Calculated properties

HfTiMo2N2 (Pm) / DFT-PBEsol / formation enthalpy: -1.03 eV/atom
NbWMo2Te8 (Pmm2) / MS0 (remark: doubtful: it includes the strain energy of another functional's geometry) / formation enthalpy: -0.26 eV/atom
Sn3O4 (P2_1/c), -3% biaxial strain in the (100) plane / r2SCAN+rVV10 / unit-cell parameter a: 8.275 Å / lattice constant b: 4.701 Å / lattice constant c: 5.589 Å / ρ_calc: 6.437 g cm⁻³ / mean nearest-neighbour distance: 2.041 Å / shortest Sn–X distance (X in the first shell): 2.023 Å
SC16 GaAs (Pa-3), +2% uniaxial strain along [110], other dimensions held / DFT-PBEsol / calculated band gap E_g: 0.00 eV; vs measured: unstrained GaAs (sphalerite, F-43m): band gap = 1.43 eV (at Γ)
laitakarite (Bi4Se3) (R-3m) / vdW-DF3-opt1 / atomic volume: 30.0 Å³ per atom; vs measured: volume = 30.08 Å³/atom (diffraction)
AgPtAu6 (I4/mmm) / MACE-MPA-0 (machine-learned potential) / lowest zone-center optical phonon frequency (negative if imaginary): 57.19 1/cm
BaZrAs2 (P63/mmc), +0.5% biaxial strain in the (10-10) plane / DFT-PBEsol / atomic volume: 25.9 Å³ per atom
SnS (Pmn2_1) / PET-OMat-S (machine-learned potential) (remark: doubtful: it includes the strain energy of another functional's geometry) / total energy with respect to the P4/nmm structure: -95.45 meV atom⁻¹
SrCd3Ga2 (P6/mmm), on the lattice of SrAg3Ga2 / DFT (r2SCAN) / compression modulus: 89 GPa
Hf3SSe3Te2 (Cm), -1.5% uniaxial strain along [010] / r2SCAN+rVV10 / atomic volume: 26.6 Å³ per atom
Ag2GeO3 (Imm2) / DFT-PBEsol / density of states within about 0.2 eV of the Fermi energy: 0.070 states/eV per atom
RhCo6Pt (P4/mmm) / DFT-PBEsol / total magnetic moment per atom: 1.43 μ_B/atom
Sn2In2Te5 (P-3m1), P-3m1 order with 0% unlike pairs / r2SCAN+rVV10 / atomic volume: 31.3 Å³ per atom
Pb2AlNbO6 (Fm-3m) / optB88-vdW (remark: doubtful) / effective mass of electrons: 0.59 m_0
CsCuF6 (R-3), +1.5% biaxial strain in the (10-10) plane / DFT-PBEsol (remark: doubtful) / hole effective mass m_h* harmonically averaged over directions: 8.681 m_0
C10H7F2N3O (P-1), at 1 GPa / PBEsol+D3 / hole effective mass m_h* harmonically averaged over directions: 2.352 m_0
Ta7Fe (Im-3m) / MS-B86bl / atomic volume: 16.8 Å³ per atom
Sc2Ti2Ni7Pd5 (I-42m), -1.5% biaxial strain in the (001) plane / DFT-PBEsol / atomic volume: 12.9 Å³ per atom
Hf2CN4 (P-3m1), +3% biaxial strain in the (0001) plane, other dimensions held / hybrid DFT (HSE06) / calculated band gap E_g: 3.37 eV
Sc3Au2Hg (P4/mmm) / hybrid DFT (HSE06) / formation enthalpy: -0.75 eV/atom
FeGa2 (Fddd), on the lattice of FeAl2 / PBEsol+DMFT / calculated band gap E_g: 0.00 eV
RuCo3Ni2 (Amm2) / DFT (r2SCAN) (remark: doubtful) / formation enthalpy: 0.09 eV/atom
Cd2Hg2Te3S (P1), -1% uniaxial strain along [001] / DFT-PBEsol (remark: doubtful: it relaxed to a cell whose proportions differ from the given one's by over 8%) / ΔE vs. the undeformed cell: 0.239 meV atom⁻¹ / uniaxial normal stress (compression negative): -0.219 GPa
PtAl (P6_3/mmc) / hybrid DFT (HSE06) / calculated band gap E_g: 0.00 eV; vs measured: PtAl (cubic chiral B20 (FeSi type), P213): band gap = 0 eV (metallic, no gap)